Simulation summary

- YTiO3F [C2/m]: DFT-r2SCAN lattice thermal conductivity in its best direction at 300 K by the Boltzmann equation in r2SCAN 6.09 W/(m K)
- Sr4Hf3TiO12 [P-1]: r2SCAN with the gap of HSE06, with independent particles film's extinction coefficient k at 193 nm 0.23, film's refractive index n at 193 nm 2.15
- tetragonal AgInS2: phonons at Γ and the response to a field (r2SCAN) static permittivity, as AMSET was given it 9.7, polar phonon's effective energy 34 meV
- SrSnGeO5 [C2/c]: DFT-r2SCAN theoretical Kane energy of the transition across the least direct gap 0.00 eV
- Tm2S3 [Pnma]: DFT-HSE06 (remark: 4f levels left out) theoretical band gap 1.4 eV; vs expt.: Tm2S3 (cubic): band gap 2.43 eV
- Ti2ReRh [Fm-3m]: DFT-r2SCAN shear modulus 113 GPa, Young's modulus 291 GPa
- Ag8Se [I4/mmm]: r2SCAN+rVV10 volume 17 Å³/atom
- TiO2-II [Pbcn]: Boltzmann equation in r2SCAN share of the lattice thermal conductivity that is tunnelling between modes at 300 K by the Boltzmann equation in r2SCAN 9.90 %, ratio of the best direction's lattice thermal conductivity to the worst's at 300 K by the Boltzmann equation in r2SCAN 1.62, lattice thermal conductivity in its worst direction at 300 K by the Boltzmann equation in r2SCAN 5.61 W/(m K), mean width of the phonons, as a share of their frequency, at 300 K by the Boltzmann equation in r2SCAN 2.78 %, mean lattice thermal conductivity at 300 K by the Boltzmann equation in r2SCAN 7.58 W/(m K), mean lattice thermal conductivity in r2SCAN at 300 K in grains of 20 nm 4.16 W/(m K); vs expt.: TiO2 (rutile, P42/mnm): thermal conductivity 8.4 W/(m K) (300 K)
- pre-perovskite PbTiO3 [I4/m]: G0W0@r2SCAN (with r2SCAN's spin-orbit coupling added) theoretical least direct gap by G0W0 with spin-orbit coupling 4.16 eV, theoretical excess of the least direct gap over the band gap by G0W0 with spin-orbit coupling 0.00 eV
- Nb2AlB6 [P6/mmm], (0001) surface: r2SCAN+rVV10 surface energy 1.6 J/m2
- (211) TaI4 surface [C2/m]: r2SCAN+rVV10 surface energy 0.2 J/m2
- Hf3AlC [Cmcm]: r2SCAN, from the Fermi surface mean plasma frequency 4.14 eV
- Bi16Te3 [R-3m]: r2SCAN+rVV10 density 9.24 g/cm³, energy above competing phases 3 meV/atom, cohesive energy 2.61 eV/atom, states at Fermi level 0.06 per eV per atom
- NiFeS4 [P2_1/c], element: S: r2SCAN, with a core hole mean S 2p3/2 binding energy with a core hole 162.76 eV, range of the S 2p3/2 binding energies over the sites 0.07 eV
- Pd7BiAs2 [I4/mmm]: DFT-r2SCAN density 10.78 g/cm³, energy above competing phases 21 meV/atom, cohesive energy 4.01 eV/atom, states at Fermi level 0.51 per eV per atom
- MgNiAs2O7 [P21/c]: r2SCAN+U density 4.32 g/cm³, energy above competing phases 14 meV/atom
- Mg2ZnTe3 [Cc]: r2SCAN+rVV10 lattice thermal conductivity in its best direction at 300 K by the Boltzmann equation in r2SCAN 10.67 W/(m K)
- monazite-type BiAsO4: r2SCAN with independent particles and HSE06's gap, at long wavelengths long-wave birefringence by independent particles 0.073, long-wave refractive index by independent particles 2.05; vs expt.: refractive index 2.2 (rooseveltite, at 589 nm)
- Sc5In2O2 [Imma]: DFT-r2SCAN bulk modulus 88 GPa
- ThRu2Si2 [I4/mmm]: DFT-r2SCAN ratio of the second-greatest to the greatest of the three principal plasma energies 0.61, share of sunlight that a flat surface absorbs 51 %, transmittance of daylight through a film 10 nm thick 27 %, plasmonic quality −ε1/ε2 at 633 nm 0.00, reflectance at 633 nm 45 %, contrast of the reflectance between polarisations at 633 nm 8 points
- Na2Zr(OH)6 [P-3]: r2SCAN, of the electrons alone, at long wavelengths birefringence 0.068, refractive index 1.628
- (10-11) Lu3Al surface [P6_3/mmc]: DFT-r2SCAN work function 3.3 eV
- Mg2Ni2Sn [P4/mbm], gap: HSE06: an index that was given by hand (remark: with an index that was given by hand) mask's difference in best focus between two pitches 15.2 nm, thickness for an optical density of 3 at 193 nm 65 nm, contrast of the mask's dense lines 93.3 %, film's refractive index n at 193 nm 0.87, film's extinction coefficient k at 193 nm 1.76
- AgAsS [Pnma]: r2SCAN+rVV10 density 5.18 g/cm³, energy above competing phases 30 meV/atom, cohesive energy 3.20 eV/atom
- Bi2MgO4 [C2/m]: r2SCAN with the gap of HSE06, with independent particles film's extinction coefficient k at 633 nm 0.00, film's refractive index n at 633 nm 2.28
- (041) Ba2Pd3 surface [Cmce]: DFT-r2SCAN surface energy 0.8 J/m2
- YWC2 [Pnma]: DFT-r2SCAN density 9.46 g/cm³, energy above competing phases 7 meV/atom, cohesive energy 7.22 eV/atom, states at Fermi level 0.28 per eV per atom
- GdCuSb2 [P4/nmm]: DFT-r2SCAN density 8.32 g/cm³, energy above competing phases -7 meV/atom, cohesive energy 3.95 eV/atom, states at Fermi level 0.31 per eV per atom
- MgNb2O6 [Pbcn]: PBE0 volume 11 Å³/atom; vs expt.: volume 11.31 Å³/atom (diffraction)
- Cs5ReO6 [C2/m], element: O: DFT-HSE06 field gradient Vzz at O 2.98 10²¹ V/m², asymmetry η of the gradient at O 0.08, quadrupole coupling of ¹⁷O 1.85 MHz, frequency of ¹⁷O's highest NQR line 0.55 MHz
- Ba3Cr2Se6 [R-3c], temperature: 300, mass of: Ba, mass: 226.0: Boltzmann equation in r2SCAN, with Ba's mass set to 226 (remark: without scattering by spins) lattice thermal conductivity along b at 300 K by the Boltzmann equation in r2SCAN, with one element's mass changed 0.98 W/(m K), lattice thermal conductivity along c at 300 K by the Boltzmann equation in r2SCAN, with one element's mass changed 1.40 W/(m K)
- Cu3Nb7O19 [P6_3/m]: DFT-HSE06 theoretical least direct gap 1.89 eV, theoretical band gap with spin-orbit coupling 1.71 eV